Computed values

antiperovskite La3InN, (001) plane strained biaxially by +3%
functional: DFT-r2SCAN
V/N: 28.3 Å³/atom
experiment: unstrained La3InN (Pm-3m): volume = 26.96 Å³/atom (diffraction)

Si2GeC3 [Cm], +1.6% biaxial strain in the (100) plane
functional: DFT-HSE06
calculated band gap: 2.57 eV

cubic TiS2 [Fd-3m], -0.8% uniaxial strain along [001]
functional: r2SCAN-L
V/N: 19.4 Å³/atom
experiment: unstrained TiS2 (C2/m): volume = 39.12 Å³/atom (diffraction)

V4N [Pm-3m, no. 221]
functional: DFT-HSE06
DOS near EF (about ±0.2 eV): 0.729 states/eV per atom
stiffness matrix element C11: 110.6 GPa
stiffness matrix element C12: 340.1 GPa
stiffness matrix element C44: -267.6 GPa

Ba6SSe3Te2 [C2/m, no. 12]
functional: SevenNet-l3i5 (machine-learned potential)
V/N: 38.8 Å³/atom

MnGe2 [I4/mmm, no. 139]
functional: DFT-HSE06
DOS near EF (about ±0.2 eV): 0.413 states/eV per atom
degree of spin polarisation around EF: -30.08 %
maximum local spin moment: 4.161 μB

A15 V3Ge [Pm-3n, no. 223], +1.5% strain applied along the [110] axis
functional: DFT-r2SCAN
DOS near EF (about ±0.2 eV): 1.380 states/eV per atom
E_strained − E_unstrained: 1.474 meV atom⁻¹
uniaxial stress σ (positive in tension): 2.439 GPa

ZnGa2SiO6 [P-6m2]
functional: r2SCAN+D3(BJ)
V/N: 10.3 Å³/atom

K2ZrPoO6 [P4/mmm, no. 123], ordering with P4/mmm symmetry, 67% of pairs unlike
functional: DFT-PBEsol
DOS near EF (about ±0.4 eV): 0.381 states/eV per atom
energy relative to the Fm-3m ordering: 40.39 meV atom⁻¹

Lu5BiSe4 [Immm], on the lattice of Sc5BiSe4
functional: PET-OMat-S (machine-learned potential)
bulk modulus B0: 106 GPa

SnTiS3Te [P3m1]
functional: rev-vdW-DF2
V/N: 23.1 Å³/atom

C2N2Te3 [Pnma, no. 62], under 1 GPa
functional: r2SCAN+rVV10
unit-cell parameter a: 9.952 angstrom
b-axis length: 14.34 angstrom
unit-cell parameter c: 4.655 angstrom
density: 4.347 g cm⁻³
mean distance to the closest neighbouring atom: 1.643 angstrom
minimum first-shell distance around C: 1.164 angstrom

Hf3Ta5N8 [Amm2, no. 38]
functional: DFT-r2SCAN
calculated band gap: 0.00 eV

tetragonal CaTiO3 [I4/mcm, no. 140]
functional: r2SCANh
calculated lowest direct bandgap: 3.599 eV
experiment: CaTiO3 (orthorhombic perovskite, Pnma): smallest direct gap = 3.5 eV (Gamma-Gamma, approximate)

CuZrF6 [P-1, no. 2]
functional: DFT-PBEsol
maximum local spin moment: 0.777 μB

ordered Cd0.5Hg0.5Se0.25Te0.75 [Cm, no. 8]
functional: DFT-r2SCAN
energy relative to the Amm2 ordering: -0.652 meV atom⁻¹

B2 MgLa [Pm-3m]
functional: DFT-PBEsol
stiffness matrix element C44: 38.47 GPa
Poisson's ratio (Hill): 0.261

A15 Mo3Ge [Pm-3n, no. 223], under 1.5 GPa
functional: DFT (LDA)
DOS near EF (about ±0.2 eV): 0.511 states/eV per atom

Hf2TiS4Se2 [P3m1]
functional: r2SCAN+D3(BJ)
V/N: 22.1 Å³/atom

NaAgIn2Se4 [Aem2, no. 39]
functional: DFT-PBEsol
formation energy per atom: -0.52 eV atom⁻¹

AuAl3In2Se8 [P-4, no. 81]
functional: mBJ
CBM effective mass: 0.25 m_0

NaBeAs [P6_3/mmc, no. 194]
functional: DFT-r2SCAN
calculated band gap: 1.66 eV

MoNi3 [Pmmn]
functional: DFT-r2SCAN
bulk modulus B0: 255 GPa

Co2B3 [P63/mmc]
functional: MS-B86bl
formation energy per atom: -0.08 eV atom⁻¹